DFT (r2SCAN) predicts that the (311) Th2C surface (Fd-3m) has a surface energy of 1.13 J/m^2.
hybrid DFT (HSE06) gives CuCd2GaTe4 (Pmn21) a computed lowest direct bandgap of 1.34 eV and a computed band gap with SOC of 1.08 eV.
the study of adsorption in HSE06+D4 (starting from r2SCAN's structures) gives the (103) LaRh5P2 surface (Immm) an energy change on hydrogen adsorption using the HSE06 hybrid functional with Grimme's D4 dispersion of -0.93 eV, a CO adsorption energy (HSE06+D4) of -2.33 eV and a HSE06+D4 adsorption energy difference ΔE_H* − ΔE_CO* of 1.40 eV.
DFT (r2SCAN) gives MnFe2Ga3 (Cmmm) a mean formation energy of a set of vacancies of 1.03 eV.
DFT (r2SCAN) gives YMgCo2Ni2 (Imm2) a bulk modulus of 122 GPa.
the study of adsorption in HSE06 (starting from r2SCAN's structures) predicts that the (0001) Hf2TiN surface (P63/mmc) has a DFT-HSE06 adsorption energy of atomic oxygen of -4.209 eV.
r2SCAN+rVV10 gives CuAl5 (P4/mmm) a shear modulus of 42 GPa and an elastic modulus (E) of 112 GPa.
DFT (r2SCAN) predicts that YRh6Sb4 (P-6m2) has a formation energy of -0.64 eV/atom.
r2SCAN+U predicts that Ba2GdMoO6 (C2/m) has an average volume per atom of 15.2 Å³ per atom.
HSEsol gives MgV2O6 (magnesium metavanadate) (C2/m) an average volume per atom of 12.8 Å³ per atom. As measured, it has a volume of 11.28 Å³/atom (diffraction).
DFT (r2SCAN) predicts that the (10-14) Sc2InS surface (R-3m) has a workfunction of 3.41 eV.
G0W0@r2SCAN gives HfV2O7 (hafnium pyrovanadate) (Pa-3) a computed minimum direct gap minus fundamental gap from G0W0, excluding exciton binding of 0.02 eV.